Crystal & Space group & Method & Result & measured \\
\hline
zinc-blende GeSi & F-43m & r2SCAN0 & calculated E$_{g}$ (direct) 3.55 eV; mass per unit volume 3.98 g/cm3; decomposition energy (negative if stable) 11 meV atom⁻¹ & - \\
magnesium aluminum oxide (MgAl$_{4}$O$_{7}$) & #15 & HSE06 & calculated E$_{g}$ (direct) 6.17 eV & - \\
iron chromium oxide (FeCrO$_{3}$) & #148 & r2SCAN & calculated E$_{g}$ (direct) 0.94 eV & FeCrO3 (alloy, R-3c): band gap 1.67 eV (diffuse reflectance at room temperature) \\
cesium mercury tin selenide (Cs$_{2}$HgSnSe$_{4}$) & #121 & HSE06 & calculated E$_{g}$ (direct) 2.40 eV; calculated band gap with SOC 2.26 eV & - \\
calcium silver oxide (CaAg$_{2}$O$_{4}$) & #88 & HSE06 & calculated E$_{g}$ (direct) 2.60 eV & - \\
Sr(OH)$_{2}$·H$_{2}$O & #26 & HSE06 & calculated E$_{g}$ (direct) 6.36 eV & - \\
Bi(SO$_{4}$)F & #12 & HSE06 & calculated E$_{g}$ (direct) 5.69 eV & - \\
ScInTe3 & C2/m & r2SCANh & calculated E$_{g}$ (direct) 0.95 eV; calculated band gap with SOC 0.79 eV; mass per unit volume 5.369 g/cm3; decomposition energy (negative if stable) 61 meV atom⁻¹ & - \\